{"compound": "Y3Se2S", "space_group": "P-3m1", "method": "r²SCAN", "reflectivity at 450 nm [%]": 25, "reflectivity at 550 nm [%]": 62, "reflectivity at 633 nm [%]": 77, "reflectivity at 650 nm [%]": 79}
{"compound": "La2Rh3CuSn4", "space_group": "P-4m2", "method": "r²SCAN", "⟨q_Bader⟩(La) [e]": 1.59, "⟨q_Bader⟩(Rh) [e]": -1.09, "⟨q_Bader⟩(Cu) [e]": -0.31, "⟨q_Bader⟩(Sn) [e]": 0.10}
{"compound": "CaPaF6", "space_group": "Fm-3m", "method": "r²SCAN", "average Bader volume per Ca atom [Å^3]": 12.0, "average Bader volume per Pa atom [Å^3]": 18.4, "average Bader volume per F atom [Å^3]": 18.5}
{"compound": "HfPd12Cu6", "space_group": "R-3", "method": "r²SCAN", "⟨q_Bader⟩(Hf) [e]": 1.87, "⟨q_Bader⟩(Pd) [e]": -0.28, "⟨q_Bader⟩(Cu) [e]": 0.25}
{"compound": "Tl3Ce2CrSe6", "space_group": "C2/m", "method": "r2SCAN+rVV10", "nearest-neighbour bond length d(Cr–Se) [Å]": 2.62, "nearest-neighbour bond length d(Ce–Se) [Å]": 2.94, "nearest-neighbour bond length d(Tl–Se) [Å]": 3.24}
{"compound": "MgPd2Au5", "space_group": "Pbam", "method": "r²SCAN", "ε2^inter(3 eV)": 9.8, "ε2^inter(5 eV)": 4.8}
{"compound": "Zn2Fe(PO4)2·4H2O", "space_group": "P21/c", "method": "r2SCAN+U", "number of electrons in occupied 3d states per Zn atom": 9.9, "centre of gravity of the occupied Zn 3d states with respect to the top of the valence band [eV]": -5.55, "number of electrons in occupied 3d states per Fe atom": 6.2, "centre of gravity of the occupied Fe 3d states with respect to the top of the valence band [eV]": -3.04, "number of electrons in occupied 1s states per H atom": 0.4, "centre of gravity of the occupied H 1s states with respect to the top of the valence band [eV]": -8.70}
{"compound": "AgCu2SnF8", "space_group": "C2/m", "method": "r2SCAN+U", "number of electrons in occupied 5p states per Sn atom": 0.7, "normalized first moment of the occupied Sn 5p projected density of states about EF [eV]": -7.63, "number of electrons in occupied 2p states per F atom": 5.7, "normalized first moment of the occupied F 2p projected density of states about EF [eV]": -5.95}
{"compound": "Mg4Rh3", "space_group": "I4/mmm", "method": "r²SCAN", "incompressibility [GPa]": 92}
{"compound": "LaMgCd2", "space_group": "Fm-3m", "method": "r²SCAN", "bare Drude plasma energy [eV]": 4.81, "energy of the lowest-lying plasmon [eV]": 9.74, "onset of interband transitions [eV]": 0.33, "quasi-static Q_LSPR (−ε1/ε2) at 633 nm": 0.45, "fraction of incident sunlight absorbed by an opaque specimen [%]": 39, "visible light transmittance of a 10 nm film [%]": 26}
{"compound": "Heusler Co2FeSn", "space_group": "Fm-3m", "method": "r²SCAN", "size of the spin moment per cobalt atom with spin-orbit interaction included [Bohr magnetons]": 1.55, "size of the spin moment per iron atom with spin-orbit interaction included [Bohr magnetons]": 3.19, "net spin moment μS from a spin-orbit calculation [μB per formula unit]": 6.00}
{"compound": "Sc8AgGa2", "space_group": "C2/m", "method": "r²SCAN", "stiffness coefficient c11 [GPa]": 86.7, "stiffness coefficient c12 [GPa]": 51.0, "stiffness coefficient c13 [GPa]": 46.3, "stiffness coefficient c22 [GPa]": 114, "stiffness coefficient c23 [GPa]": 59.4, "stiffness coefficient c33 [GPa]": 88.8}
{"compound": "Zn9Ga2Al", "space_group": "P4/mmm", "method": "r²SCAN", "number of electrons in occupied 3d states per Zn atom": 10, "normalized first moment of the occupied Zn 3d projected density of states about EF [eV]": -7.91, "number of electrons in occupied 4s states per Ga atom": 1.7, "normalized first moment of the occupied Ga 4s projected density of states about EF [eV]": -6.55, "number of electrons in occupied 4p states per Ga atom": 3.3, "normalized first moment of the occupied Ga 4p projected density of states about EF [eV]": -4.05}
{"compound": "YRhSi2", "space_group": "R-3m", "method": "r²SCAN", "volume [Å³ per atom]": 17.5}
{"compound": "C6H7NO5", "space_group": "P-1", "method": "r2SCAN+rVV10", "volume [Å³ per atom]": 8.7, "measured": "volume = 9.39 Å³/atom (273 K, diffraction)"}
{"compound": "La5Ge2Sb", "space_group": "I4/mcm", "method": "r²SCAN", "unscreened plasma frequency [eV]": 1.57, "vF,rms [×10⁵ m/s]": 1.94, "ρλ [×10⁻¹⁶ Ω m²]": 42.9, "lowest plasma frequency ωp [eV]": 1.39, "maximum Drude plasma frequency [eV]": 1.65, "resistivity–mean free path product along the best axis [×10⁻¹⁶ Ω m²]": 39.2}